First-principles data

GaInNAs (Pmm2) by PET-OMat-S (machine-learned potential) -> G_Hill 29.24 GPa, E_VRH 78.16 GPa
ordered W0.5Mo0.5N (Pmm2) by PET-OMAD-S (machine-learned potential) -> lowest zone-centre optic mode frequency (negative when imaginary) 123.6 cm⁻¹
LaCd2SbO6 (R-3) by DFT-PBE -> electron effective mass m* 0.31 m_e
ordered Ge0.25Si0.75O2 (C2) by PET-OMat-S+D3(BJ) (machine-learned potential) -> average volume per atom 14.0 Å³ per atom
SnHfSi2Se8 (Pmmm) by SevenNet-0 (machine-learned potential) (remark: doubtful: it relaxed to a cell whose proportions differ from the given one's by over 8%) -> heat of formation -0.34 eV/atom
BiSbSe3, nanosheet, ε_xx = +2%, other strain components zero, x ∥ shortest lattice vector by r²SCAN+D3(BJ) (remark: doubtful) -> E_vac − E_CBM 5.17 eV
In2GaAlO6 (P-6m2), -2.25% biaxial strain in the (0001) plane, other dimensions held by DFT (r2SCAN) -> calculated direct gap E_g,dir 3.201 eV
ordered SnTe0.5S0.5 (P4/mmm) by DFT-PBEsol -> density 5.950 g/cm3, average nearest-neighbor distance ⟨d_NN⟩ 3.023 Å, cell length a 4.274 Å, c-axis lattice parameter 6.065 Å, average distance from the Sn site to its 6 nearest neighbors 3.026 Å
Cu3PTe4 (I-42m), +2% equibiaxial strain in (100) by MACE-MPA-0 (machine-learned potential) -> average volume per atom 26.7 Å³ per atom
NiAs2 (C2/c) by LDA (VWN) (remark: doubtful: the gap is so narrow that the bands may be inverted) -> orientationally averaged effective hole mass (harmonic average) 0.465 m_e
ordered Sn0.5Ge0.25Si0.25O2 (I-4) by DFT-PBE -> average volume per atom 10.5 Å³ per atom
SiO2 (Ima2) by PBE+D3 -> average volume per atom 18.0 Å³ per atom; vs observed: SiO2 (P3221): volume 12.56 Å³/atom (diffraction)
ordered In0.75Ga0.25Te0.5Se0.5 (P3m1), [11-20] axis strained uniaxially by +0.8% by SevenNet-l3i5+D3(BJ) (machine-learned potential) -> energy relative to the unstrained structure 0.198 meV per atom, longitudinal stress in uniaxial tension (+) or compression (−) 0.253 GPa
In2PAs (Pmm2) by PBE+D3 (remark: doubtful: it includes the strain energy of another functional's geometry) -> relative energy E_rel (reference: I-42d ordering) 5.426 meV per atom
PSe (P-3m1) by PET-OMat-S+D3(BJ) (machine-learned potential) -> average volume per atom 19.5 Å³ per atom
ordered NiGe0.375Si0.625 (Cm), [010] axis strained uniaxially by -0.8% by PET-OMat-S (machine-learned potential) -> average volume per atom 12.7 Å³ per atom
CdZn3Se4 (R3m) by DFT-PBE -> average volume per atom 25.1 Å³ per atom
hexagonal perovskite NiRbCl3, [0001] axis strained uniaxially by +2% by DFT-PBEsol -> maximum local spin moment 1.428 μB; vs observed: unstrained NiRbCl3 (P63/mmc): ordered moment 1.3 μB (for Ni, at a low temperature, by neutron scattering)
BaTeF6 (Fdd2), [010] axis strained uniaxially by +2% by DFT-PBEsol -> electron effective mass m* 3.62 m_e
ordered ZnS0.625Se0.375 (P3m1), +2% equibiaxial strain in (0001) by HSE06@PBE -> calculated direct gap E_g,dir 2.483 eV
FeAgBaAs2 (F222) by DFT-PBE -> heat of formation -0.44 eV/atom
GaAlIn2Sc2N6 (Pm) by DFT-PBE -> cell length a 5.537 Å, cell parameter along the b axis 3.178 Å, c-axis lattice parameter 7.675 Å, density 6.151 g/cm3, average nearest-neighbor distance ⟨d_NN⟩ 2.179 Å, interaxial angle β in the conventional cell 90.19 °
Ir4AlLiO8 (F-43m) by MACE-MPA-0 (machine-learned potential) -> stiffness matrix element C11 180.6 GPa, stiffness matrix element C12 116.2 GPa, stiffness matrix element C44 -14.96 GPa
ordered Ga0.5Al0.5N (P3m1), biaxially strained by +2% in the (0001) plane, cell otherwise fixed by HSE06@PBE -> calculated direct gap E_g,dir 3.592 eV
Nb2Hf2CN3 (I4/mmm), pressure: 10 GPa by SCAN -> mean density of states in a window of roughly ±0.2 eV centred on E_F 0.341 states/eV per atom
ordered Ta0.75Nb0.25N (C2/c) by PET-OMat-S (machine-learned potential) -> G_Hill 178.2 GPa, E_VRH 455.8 GPa, Γ-point frequency of the computational cell's topmost phonon branch 637.1 cm⁻¹, relative energy E_rel (reference: Imm2 ordering) -1.410 meV per atom, isotropic Poisson ratio (VRH) 0.279, polycrystalline longitudinal elastic wave velocity v_l 6.611 km/s
Ga2PbCeO6 (R32) by hybrid DFT (HSE06) -> calculated energy band gap 1.45 eV
Al2GaScO6 (R3), biaxially strained by +4.5% in the (0001) plane, cell otherwise fixed by DFT (LDA) -> calculated energy band gap 3.04 eV
SrSi2 (P4332) by DFT-PBEsol -> G_Hill 31.88 GPa, E_VRH 81.87 GPa, stiffness matrix element C11 86.47 GPa, stiffness matrix element C12 51.60 GPa, stiffness matrix element C44 47.71 GPa, isotropic Poisson ratio (VRH) 0.284
RuFeSe4 (P2/m) by MACE-MPA-0 (machine-learned potential) -> lowest zone-centre optic mode frequency (negative when imaginary) 105.0 cm⁻¹
TaO2F (P42/mmc), at 4.5 GPa by HSE06@PBE -> calculated direct gap E_g,dir 4.417 eV; vs observed: TaO2F (perovskite-type with empty A site, Pm-3m) at ambient pressure: band gap 4.1 eV (powder, diffuse reflectance)
In5YN6 (P2/m) by PET-OMAD-S (machine-learned potential) -> G_Hill 91.50 GPa, E_VRH 230.7 GPa